Simulation summary

MnRe [Pmc21, no. 26] / PBEsol+DMFT at 600 K with a fixed double counting / proportion of states on the magnetic ions at the poorer edge of the DMFT band gap, defined as 0 if the gap is absent or set by a broad band: 0.00 %
Na2SeI6 [Fddd, no. 70] / HSE06 / computed band gap: 2.0 eV
Fe2PdS4 [Cm] / r2SCAN+rVV10 / density ρ: 5.06 g/cc / energy relative to competing phases: 124 meV atom⁻¹ / cohesive energy per atom: 4.21 eV atom⁻¹ / density of states at the Fermi energy: 0.71 per eV per atom
Th11Os14Ta4B2O20 [I4/mmm] / r2SCAN / net spin moment: 0.0 Bohr magnetons per atom
CoAlO3 [C2/m], no spin / r2SCAN+U / cell volume per atom: 9 Å3/atom
Ga6CoLa2 [Fm-3m, no. 225] / r2SCAN (remark: the magnetic order is undecided) / net spin moment: 0.0 Bohr magnetons per atom
Ir3Ti [R-3m, no. 166] / r2SCAN / shear modulus: 102 GPa / elastic modulus (E): 276 GPa
YCoSi [P63/mmc] / r2SCAN / cell volume per atom: 18 Å3/atom
Ni7B [P63/mmc] / r2SCAN (remark: the magnetic order is undecided) / net spin moment: 0.0 Bohr magnetons per atom
TlRbI2Br2 [Pnna, no. 52] / DD-r2SCANH with spin-orbit coupling / minimum direct energy gap less the fundamental gap with the dielectric-dependent hybrid DD-r²SCANH: 0.01 eV
CuWO6N [P-62m, no. 189] / r2SCAN+rVV10 / heat of formation: -1.0 eV atom⁻¹
ordered Ba0.5Ca0.5Cl2F8 [I-4, no. 82] / diffusion Monte Carlo on cohesion (with LDA's fixed nodes, against r2SCAN+rVV10) / DMC correction to the cohesive energy: -0.39 eV atom⁻¹
V2P4S13 [P-1, no. 2] / r2SCAN+rVV10 / density ρ: 2.41 g/cc / energy relative to competing phases: -14 meV atom⁻¹ / cohesive energy per atom: 3.89 eV atom⁻¹
TcCo2Pt [Cmcm] / PBEsol / heat of formation: 0.0 eV atom⁻¹
Cd2AsSe4F [Pnnm, no. 58] / r2SCAN+rVV10 / density ρ: 5.42 g/cc / energy relative to competing phases: 124 meV atom⁻¹ / cohesive energy per atom: 2.84 eV atom⁻¹
In2Ta2O5 [Amm2] / PET-MAD, harmonic, on a structure that the potential relaxed and DFT didn't / lowest Γ-point optical phonon frequency from a machine-learned potential (negative if imaginary): -10 cm^-1 / MLIP highest zone-center phonon frequency without the non-analytical correction: 965 cm^-1 / phonon ω_min over cell-doubling q (ML potential, < 0 if imaginary): -45 cm^-1 / most negative phonon frequency (MLIP, 0 if no imaginary modes): -45 cm^-1 / maximum phonon frequency (machine-learning potential): 975 cm^-1
farringtonite-type cobalt(II) phosphate [P21/c, no. 14] / r2SCAN+U / highest magnetic moment on any atom: 2.65 Bohr magnetons / magnetic polarization J: 0.00 T / energetic preference for ferromagnetism over the lowest-lying alternative ordering: -6 meV per magnetic atom; vs lab value: ordered moment = 3.49 μB (single crystal, for Co, 4.2 K, single-crystal neutron diffraction)
Be8MgC3N2 [I-4m2, no. 119] / diffusion Monte Carlo on cohesion (with LDA's fixed nodes) / cohesive energy E_coh from diffusion quantum Monte Carlo: 4.91 eV atom⁻¹
RuZr4 [I4/m, no. 87] / r2SCAN / compression modulus: 113 GPa
FeRuO4 [P2/c] / r2SCAN+U / cell volume per atom: 10 Å3/atom
RuCo4Li4Si [P2/m, no. 10], double counting: fixed, bands: r2scan, kelvin: 600 / r2SCAN+DMFT at 600 K with a fixed double counting / proportion of states on the magnetic ions at the poorer edge of the DMFT band gap, defined as 0 if the gap is absent or set by a broad band: 0.00 %
CrMn3O6 [Ia-3, no. 206] / r2SCAN / cell volume per atom: 10 Å3/atom
Nb2NiN4 [C2/c, no. 15] / r2SCAN / heat of formation: -0.7 eV atom⁻¹
Co2Ni2PdAs [Cmcm], double counting: fixed, bands: r2scan, kelvin: 600 / r2SCAN+DMFT at 600 K with a fixed double counting, paramagnetic / PM-state E_gap (DMFT): 0.0 eV / maximum persistent local moment μ_loc (one Cartesian component, paramagnetic DMFT): 0.74 Bohr magnetons / maximum root-mean-square z component of the instantaneous local moment in DMFT: 1.59 Bohr magnetons
InGeF7 [P21, no. 4], nonmagnetic calculation / r2SCAN+U+rVV10 / density ρ: 4.96 g/cc
InPdMgSb3 [Cm, no. 8] / r2SCAN+rVV10 / density ρ: 6.59 g/cc / energy relative to competing phases: 49 meV atom⁻¹ / cohesive energy per atom: 3.23 eV atom⁻¹ / density of states at the Fermi energy: 0.33 per eV per atom
Th2IrTe [P63/mmc] / r2SCAN+rVV10 / heat of formation: -1.3 eV atom⁻¹
YBaGe2 [Cmcm, no. 63] / r2SCAN / highest magnetic moment on any atom: 0.09 Bohr magnetons / magnetic polarization J: 0.00 T / absolute value of the spin polarization at E_F: 0.00 %
ferroferric oxide [I41/amd, no. 141] / r2SCAN+U / cell volume per atom: 11 Å3/atom; vs lab value: Fe3O4 (Fd-3m): volume = 10.57 Å³/atom (diffraction)
Ti2Mo3Al5 [I-4] / r2SCAN / heat of formation: -0.2 eV atom⁻¹
Al6Be2O11 [P21, no. 4] / r2SCAN / heat of formation: -3.2 eV atom⁻¹
ZnFeMg2Ge2 [P4/nmm, no. 129], double counting: fixed, bands: r2scan, kelvin: 600 / r2SCAN+DMFT at 600 K with a fixed double counting, paramagnetic / PM-state E_gap (DMFT): 0.0 eV / maximum persistent local moment μ_loc (one Cartesian component, paramagnetic DMFT): 0.91 Bohr magnetons / maximum root-mean-square z component of the instantaneous local moment in DMFT: 1.98 Bohr magnetons